Simulation summary

| formula | space group | system | method | remark | result | measured |
|---|---|---|---|---|---|---|
| MgLa2N2 | I4/mmm | - | HSEsol | - | calculated energy band gap 0.0 eV | - |
| BaSrCaMgCd2Sb2As2 | Cm, no. 8 | 1/1 superlattice | MACE-MPA-0 (machine-learned potential) | - | modulus of rigidity (Hill average) 21.07 GPa; Hill Young's modulus EH 53.66 GPa; maximum zone-centre vibrational frequency of the computational cell 205.9 cm⁻¹; Poisson's ratio (Voigt–Reuss–Hill average) 0.274; longitudinal wave velocity of the polycrystalline aggregate 3.617 km/s; transverse acoustic velocity vT in polycrystalline form 2.019 km/s | - |
| Cr8InGa | P4/m, no. 83 | 1/1 superlattice | DFT (PBEsol) | not the ground state; doubtful | V/N 12 Å3/atom | - |
| SnAt2 | - | freestanding sheet, bilayer, 180° twist, At on top of At | LDA (VWN) | - | calculated energy band gap 1.3 eV | - |
| BaSrNi2S6 | P-3m1, no. 164 | 2/2 superlattice | v2-sregTM | doubtful: the average over energy may be far from the value at the Fermi level itself, and can even change the other way | density of electronic states g(E) within roughly 0.4 eV on either side of the Fermi level 0.417 states/eV per atom | - |
| Rb2AgAuC4 | Pmmm, no. 47 | 1/1 superlattice | DFT (PBEsol) | doubtful | harmonic mean of the directional hole effective masses 0.679 mₑ | - |
| Mn2FeAl | P4/mmm, no. 123 | - | DFT (PBEsol) | - | formation energy -0.1 eV per atom | - |
| Pt2Al3 | P-3m1, no. 164 | - | MACE-MPA-0 (machine-learned potential) | - | formation energy -1.0 eV per atom | formation enthalpy = -475 kJ/mol, or -0.9846 eV/atom (quoted from the de Boer and Pretorius compilations) |
| ZrTl3Cd3 | R-3m, no. 166 | 1/1 superlattice | r2SCAN meta-GGA | - | V/N 25 Å3/atom | - |
| PbSiGe6C2 | Imm2, no. 44 | 1/1 superlattice | SevenNet-l3i5 (machine-learned potential) | - | maximum zone-centre vibrational frequency of the computational cell 561.4 cm⁻¹ | - |
| In2Au4BiSb | Amm2, no. 38 | 1/1 superlattice | DFT (PBEsol) | - | V/N 22 Å3/atom | - |
| Ga2AlInSe2S2 | P3m1, no. 156 | 2/2 superlattice | rev-vdW-DF2 | - | V/N 25 Å3/atom | - |
| Pt3Mg2In | P4/mmm, no. 123 | - | DFT (PBEsol) | - | maximum zone-centre vibrational frequency of the computational cell 343.4 cm⁻¹ | - |
| LaYPt4Ga4 | P4/nmm | 2 + 2 superlattice | v2-sregTM | - | density of electronic states g(E) within roughly 0.4 eV on either side of the Fermi level 0.573 states/eV per atom | - |
| HfTiI5Br | Amm2, no. 38 | 2/2 superlattice | rev-vdW-DF2 | - | formation energy -1.3 eV per atom | - |
| SnAu | P6/mmm, no. 191 | 4/4 superlattice | r2SCAN meta-GGA | - | density of electronic states g(E) within roughly 0.4 eV on either side of the Fermi level 0.360 states/eV per atom | - |
| TiAlRu | Pmmm, no. 47 | 1/1 superlattice | DFT (PBEsol) | - | density of electronic states g(E) within roughly 0.4 eV on either side of the Fermi level 0.751 states/eV per atom | - |
| Mo4AlRuN2 | P-6m2, no. 187 | 2/2 superlattice | PET-MAD-S 1.6 (machine-learned potential) | - | V/N 12 Å3/atom | - |
| K2AlInSb2 | P21/m, no. 11 | 4/4 superlattice | r2SCAN meta-GGA | - | formation energy -0.5 eV per atom | - |
| Pt2InGaSi2 | P21/m, no. 11 | 2/2 superlattice | DFT (PBEsol) | - | formation energy -0.5 eV per atom | - |
| Ta4ReWMnCr | Pmm2, no. 25 | 3/3 superlattice | r2SCAN meta-GGA | - | formation energy -0.1 eV per atom | - |
| Mn2Co4SiGe | P4/nmm, no. 129 | 2/2 superlattice | r2SCAN meta-GGA | - | density of electronic states g(E) within roughly 0.4 eV on either side of the Fermi level 0.331 states/eV per atom; spin polarization near EF 73.39 %; highest spin magnetic moment among all atomic sites 3.268 Bohr magnetons; atomic orbital magnetic moment (most magnetic element) 0.011 Bohr magnetons | - |
| BaSrCaMg | Pm, no. 6 | 2/2 superlattice | r2SCAN meta-GGA | - | Debye temperature ΘD from the average sound velocity 156.8 K | - |
| Mo3W3Ge2 | R-3, no. 148 | 2/2 superlattice | DFT (PBEsol) | - | density of electronic states g(E) within roughly 0.4 eV on either side of the Fermi level 0.468 states/eV per atom | - |